Calculated properties

As measured, WRb2Cl6 (Fm-3m) has a volume of 27.42 Å³/atom (293 K, diffraction). According to PBEsol, vacancy-ordered double perovskite WRb2Cl6 has a mean atomic volume of 26.3 Å^3/atom.

According to PBE, Sb3Al2GaP2As4 in Cm has an enthalpy of formation of -0.13 eV/atom.

At the PBEsol level, a (110) film of Ni (about 7 Å thick, with Pt for the outermost Ni) shows a D(E) averaged from about 0.2 eV below to about 0.2 eV above EF of 1.708 states/eV per atom, a degree of spin polarisation around EF of -56.79 % and a largest atomic spin magnetic moment of 0.769 Bohr magnetons.

At the PBE level, V substituting for Zr (site 5 of 6) in Zr6Co4GeSi5 in Cm (16.7% V) shows a D(E) averaged from about 0.4 eV below to about 0.4 eV above EF of 0.716 states/eV per atom.

At the PBE+D3(BJ) level, a (001) film of KI (about 10 Å thick, with Cs for the outermost K) shows an electron affinity χ of 0.95 eV.

At the PBEsol level, the neutral point defect Zn_Cd (site 1 of 3) in ZnCd3S2Se2 in R3m (supercell of 32 atoms) shows an average outward displacement of the defect's nearest neighbors of -0.146 Å and a maximum displacement of a host atom from its unrelaxed position of 0.150 Å.

According to SevenNet-l3i5 (machine-learned potential), Li2Ge2TaNbO10 in P21/m has a Hill-averaged shear modulus GH of 45.17 GPa, an aggregate Young's modulus Y (VRH) of 117.0 GPa, a highest Γ-point phonon frequency of the simulation cell of 910.4 cm^-1 and an enthalpy of mixing ΔH_mix from the Pnma end members LiGeNbO5 and LiGeTaO5 of 1.260 meV atom⁻¹.

According to LDA, HfN (hafnium nitride) in P6_3/mmc has a D(E) averaged from about 0.2 eV below to about 0.2 eV above EF of 0.264 states/eV per atom.